DFT results

When YGa<sub>2</sub> (P6/mmm) (-1.5% isotropic strain within the (11-20) plane) is calculated with DFT (PBEsol), the ⟨v<sub>F</sub>⟩ is 6.249 10⁵ m/s, the direction-averaged Drude plasma frequency is 4.894 eV, the direction-averaged ρλ is 14.33 10⁻¹⁶ Ω m², the strain energy is 4.811 meV atom⁻¹ and the mean in-plane normal stress in the tension-positive convention is -2.574 GPa.
We ran r2SCAN meta-GGA on VAl<sub>3</sub> (I4/mmm) (at the lattice parameters of AgAl<sub>3</sub>) and found that its ⟨v<sub>F</sub>⟩ is 2.237 10⁵ m/s.
We ran PBE+rVV10L on hcp Re (P6<sub>3</sub>/mmc) (remark: doubtful) and found that its ⟨v<sub>F</sub>⟩ is 5.024 10⁵ m/s.
We ran DFT-LDA on TiTaSi<sub>2</sub> (P4/mmm) (at the lattice parameters of TiTaAl<sub>2</sub>) (remark: doubtful) and found that its ⟨v<sub>F</sub>⟩ is 4.155 10⁵ m/s.
When TaGa3 (I4/mmm) is calculated with DFT (PBEsol) (remark: doubtful), the ⟨v<sub>F</sub>⟩ is 3.750 10⁵ m/s.
When ZrTaCu<sub>2</sub> (P-6m2) is calculated with r2SCAN meta-GGA (remark: doubtful), the ⟨v<sub>F</sub>⟩ is 3.423 10⁵ m/s.
When cubic ReO<sub>3</sub> (-2.25% uniaxial deformation along [110], cell otherwise fixed) is calculated with DFT (PBEsol), the ⟨v<sub>F</sub>⟩ is 8.929 10⁵ m/s, the direction-averaged Drude plasma frequency is 5.946 eV, the direction-averaged ρλ is 12.71 10⁻¹⁶ Ω m², the strain energy is 9.167 meV atom⁻¹ and the σ (uniaxial, tension positive) is -10.17 GPa. As measured, unstrained ReO3 (Pm-3m) has a plasma energy of 5.5 eV.
We ran DFT (PBEsol) on NaSn (P4/mmm) and found that its ⟨v<sub>F</sub>⟩ is 9.918 10⁵ m/s, its G<sub>VRH</sub> is 20.06 GPa, its isotropic Young's modulus in the Voigt–Reuss–Hill (VRH) scheme is 49.99 GPa, its elastic stiffness coefficient c<sub>11</sub> is 70.06 GPa, its elastic stiffness coefficient c<sub>12</sub> is 16.91 GPa and its elastic stiffness coefficient c<sub>13</sub> is 15.94 GPa.
When B2 AlPt is calculated with r2SCAN meta-GGA (remark: doubtful), the ⟨v<sub>F</sub>⟩ is 10.77 10⁵ m/s.
We ran DFT (PBE) on ε-TiH2 (I4/mmm) (remark: doubtful) and found that its ⟨v<sub>F</sub>⟩ is 2.100 10⁵ m/s.
We ran RPBE on L12 Ag<sub>3</sub>Au (Pm-3m) (at the lattice parameters of Ag<sub>3</sub>In) and found that its ⟨v<sub>F</sub>⟩ is 10.26 10⁵ m/s.
When AgPt (P-3m1) (at the lattice parameters of AgAl) is calculated with DFT-LDA (remark: doubtful), the ⟨v<sub>F</sub>⟩ is 3.760 10⁵ m/s.
We ran rVV10 on AuAg<sub>2</sub>In (P3m1) (remark: doubtful) and found that its ⟨v<sub>F</sub>⟩ is 10.82 10⁵ m/s.
We ran DFT-LDA on alpha-Ta<sub>2</sub>C (P-3m1) (at 9 GPa) (remark: doubtful) and found that its ⟨v<sub>F</sub>⟩ is 4.011 10⁵ m/s.
When α-NiS is calculated with DFT (PBEsol) (remark: doubtful), the ⟨v<sub>F</sub>⟩ is 3.397 10⁵ m/s.
We ran r2SCAN meta-GGA on IrCuAl<sub>2</sub> (P4/mmm) (remark: doubtful) and found that its ⟨v<sub>F</sub>⟩ is 7.120 10⁵ m/s.